Computed values

SnNi2Sb (R-3m, no. 166), in the Au2SnSb lattice by PBEsol+DMFT => largest long-lived d-shell local moment in the paramagnetic state 0.079 μB, maximum short-time (τ = 0) d-shell moment 0.966 μB, mass enhancement m*/m 1.341
TiZrBa2S6 (Fm-3m, no. 225) by r2SCAN meta-GGA => volume 23.9 Å³ per atom
ScLiRb2F6 (Fm-3m, no. 225) by HSE06+BSE => EB of the lowest-lying direct exciton 3.144 eV, first bright exciton energy EX 6.622 eV, refractive index at 589 nm including excitonic effects 1.565
NbAlO4 (F-43m, no. 216), at a pressure of 8 GPa by r2SCAN meta-GGA => lattice parameter a 8.083 angstrom, ρ 2.313 g/cm^3, ⟨dNN⟩ 1.714 angstrom, shortest bond length from Al to its first coordination sphere 1.696 angstrom, maximum distance from Al to its first-shell neighbors 1.696 angstrom, volumetric change -6.751 %
Au4AgSr2Sb3 (P-4m2, no. 115) by vdW-DF-cx => density of states within about 0.2 eV of the Fermi energy 0.321 states/eV per atom
ScLiSSe (P3m1, no. 156) by DD-RSH-CAM => computed energy gap 3.07 eV
Ag3TaS3Se (R3m) by HSE06 hybrid DFT => volume 29.5 Å³ per atom
MoGe (P213, no. 198) by DFT (PBEsol) (remark: without LO-TO splitting) => highest optical phonon frequency at Γ 307 1/cm
Al8NiCu3 (Pm-3m, no. 221), in the NiPt3Al8 lattice by HSE06 hybrid DFT => computed energy gap 0.00 eV
InGaAlSb3 (P3m1) by r2SCAN meta-GGA => volume 31.1 Å³ per atom
LaInAl (P63/mmc) by HSE06 hybrid DFT (remark: doubtful: it relaxed to a cell whose proportions differ from the given one's by over 8%) => density of states within about 0.2 eV of the Fermi energy 0.462 states/eV per atom, shear modulus (VRH average) 37.19 GPa, Young's modulus E in the Hill approximation 90.80 GPa, elastic stiffness constant C11 147.1 GPa, elastic stiffness constant C12 27.26 GPa, elastic stiffness constant C13 48.47 GPa
SrClI (P4/nmm, no. 129) by r2SCAN+D3(BJ) => volume 31.3 Å³ per atom
Au2NiSi (I-4m2, no. 119) by PET-OMat-S (machine-learned potential) => enthalpy of formation 0.07 eV/atom
zinc-blende GaN, under +3% shear between [110] and [001] by DFT (PBEsol) (remark: without LO-TO splitting) => highest optical phonon frequency at Γ 543 1/cm; vs expt.: unstrained GaN (F-43m): highest zone-centre phonon = 552 cm⁻¹
Lu5In (P4/mmm) by r2SCAN meta-GGA => elastic stiffness constant C33 64.11 GPa, elastic stiffness constant C44 35.75 GPa, Poisson's ratio (Voigt–Reuss–Hill average) 0.280, polycrystalline longitudinal sound velocity 2.898 km s⁻¹, aggregate shear-wave velocity VS 1.601 km s⁻¹, ΘD (elastic) 175.7 K
ordered Sc0.8Ga0.2N (I4/m, no. 87), in the Sc4InN5 lattice by MS1 => computed energy gap 1.14 eV
AlRuZr4C2 (P-6m2, no. 187) by DFT-LDA => enthalpy of formation -0.59 eV/atom
CaB2Te4 (Cccm, no. 66) by SevenNet-0 (machine-learned potential) (remark: without LO-TO splitting) => highest optical phonon frequency at Γ 653 1/cm
CoNb4 (I4/m, no. 87), in the Nb4Rh lattice by r2SCAN meta-GGA => ⟨dNN⟩ 2.779 angstrom, average distance from the Co site to its 8 nearest neighbors 2.779 angstrom
Pd3S (Cmcm, no. 63) by r2SCAN meta-GGA => density of states within about 0.2 eV of the Fermi energy 0.345 states/eV per atom
Pb2AsI (R3m, no. 160) by MACE-MPA-0 (machine-learned potential) => volume 34.7 Å³ per atom
Ga3MgBa (I-4m2, no. 119) by r2SCAN meta-GGA => density of states within about 0.2 eV of the Fermi energy 0.341 states/eV per atom
Ga2PdLaSi (Imm2, no. 44) by r2SCAN meta-GGA => volume 19.0 Å³ per atom
Mg2Cd2SeTe3 (R3m, no. 160) by HSE06 hybrid DFT => effective mass of electrons 0.15 mₑ